zinc blende AlN with Zn on 12.5% of the cation sites and compensating vacancies on 4.17% of the N sites, stress-free, one quasi-random Al42Zn6N46 cell by LDA (remark: not checked against measurements) → lattice parameter a 4.380 Å
anatase TiO₂ supercell of 8 formula units with 1 Er and 1 Ta substituting for Ti, lowest in energy of the arrangements tried, cell shape and volume relaxed, space group P1, parent anatase cell axes with a ≤ b by GGA-PBEsol (remark: not checked against measurements) → lattice parameter a 3.787 Å, lattice constant b 3.840 Å, cell parameter along the c axis 10.038 Å, V_f.u. 36.49 Å^3, largest deviation of α, β or γ from 90° 0.3 deg
layered hexagonal (held flat) GaN with Zn on 16.7% of the cation sites and Ti on 16.7% of the cation sites, stress-free, one quasi-random Ga32Zn8Ti8N48 cell by LDA (remark: not checked against measurements) → lattice parameter a 3.318 Å, unit-cell edge c 4.571 Å
β-MoB (Cmcm) by GGA-PBEsol → lattice parameter a 3.1323 Å, lattice constant b 8.4578 Å, unit-cell edge length c 3.0695 Å; vs experimental value: a = 3.142, b = 8.496, c = 3.072 Å (on the paper's own axes)
rutile TiO₂ with 4 O replaced by F and 1 titanium vacancy in a supercell of 16 formula units, most stable of the configurations tested, unstressed P1 structure, axes as in ideal rutile with a ≤ b by GGA-PBEsol (remark: not checked against measurements) → lattice parameter a 4.610 Å, lattice constant b 4.610 Å, cell parameter along the c axis 2.937 Å, V_f.u. 31.20 Å^3, largest deviation of α, β or γ from 90° 0.3 deg
polar orthorhombic (Pca21) HfO2 with Sr on 3.12% of the cation sites and compensating vacancies on 1.56% of the O sites, (111) film at +3% biaxial strain, one quasi-random Hf31SrO63 cell by LDA (remark: not checked against measurements) → lattice parameter a 5.253 Å, b 5.047 Å, unit-cell edge c 5.068 Å
wurtzite Ga0.75Sc0.25N with B on 16.7% of the cation sites, stress-free, one quasi-random Ga28Sc12B8N48 cell by GGA-PBEsol (remark: not checked against measurements) → lattice parameter a 3.175 Å, unit-cell edge c 5.037 Å
AlN:Zr with compensating cation vacancies, layered hexagonal with the layers fixed flat, cation-site fractions 18.8% Zr and 6.25% vacant, zero stress, one Al₃₆Zr₉N₄₈ special quasirandom structure (SQS) by r²SCAN (remark: not checked against measurements) → lattice parameter a 3.387 Å, unit-cell edge c 4.308 Å
ZnO (wurtzite), Sr content 4.17% of cation sites, zero stress, one Zn₄₆Sr₂O₄₈ special quasirandom structure (SQS) by HSE06 (remark: not checked against measurements) → lattice parameter a 3.278 Å, unit-cell edge c 5.250 Å
zinc-blende-type Al₀.₈₃Sc₀.₁₇N alloyed with Gd at a cation fraction of 12.5%, zero stress, one Al₃₄Sc₈Gd₆N₄₈ special quasirandom structure (SQS) by LDA (remark: not checked against measurements) → lattice parameter a 4.529 Å
rutile TiO₂–GeO₂ with (100) superlattice ordering, 1 and 1 cation planes in turn, stress-free, space group Cmmm, the ideal rutile cell's axes by GGA-PBEsol (remark: not checked against measurements) → lattice parameter a 4.536 Å, lattice constant b 4.536 Å, cell parameter along the c axis 2.890 Å, V_f.u. 29.73 Å^3, largest deviation of α, β or γ from 90° 0.2 deg
BaAl2Ge2 (I4/mmm) by r²SCAN → lattice parameter a 4.152 Å, unit-cell edge length c 13.798 Å; vs experimental value: a = 4.185, c = 13.453 Å (diffraction)
ZnO (wurtzite), Mg content 50% of cation sites, film orientation (0001), -2% biaxial strain, Zn₂₄Mg₂₄O₄₈ simulation cell, one quasi-random structure by GGA-PBEsol (remark: not checked against measurements) → lattice parameter a 3.190 Å, unit-cell edge c 5.264 Å
Mn-substituted polar orthorhombic HfO₂ with Mn on 6.25% of cation sites and 3.12% of the O sites vacant to compensate it, zero stress, one Hf₃₀Mn₂O₆₂ special quasirandom structure (SQS) by LDA (remark: not checked against measurements) → lattice parameter a 5.172 Å, b 4.969 Å, unit-cell edge c 5.023 Å
ZnO, layered hexagonal, buckling suppressed by constraint, cation-site dopants Na (25%) and Ga (25%), zero stress, one Zn₂₄Na₁₂Ga₁₂O₄₈ special quasirandom structure (SQS) by LDA (remark: not checked against measurements) → lattice parameter a 3.481 Å, unit-cell edge c 4.313 Å
anatase-type TiO₂ containing 1 oxygen vacancy and 2 Ti-site La for every 12 formula units, lowest in energy of the arrangements tried, cell shape and volume relaxed, space group P1, parent anatase cell axes with a ≤ b by r2SCAN+rVV10 (remark: not checked against measurements; the anatase cell is partly reconstructed) → lattice parameter a 3.539 Å, lattice constant b 3.665 Å, cell parameter along the c axis 11.260 Å, V_f.u. 36.17 Å^3, largest deviation of α, β or γ from 90° 5.5 deg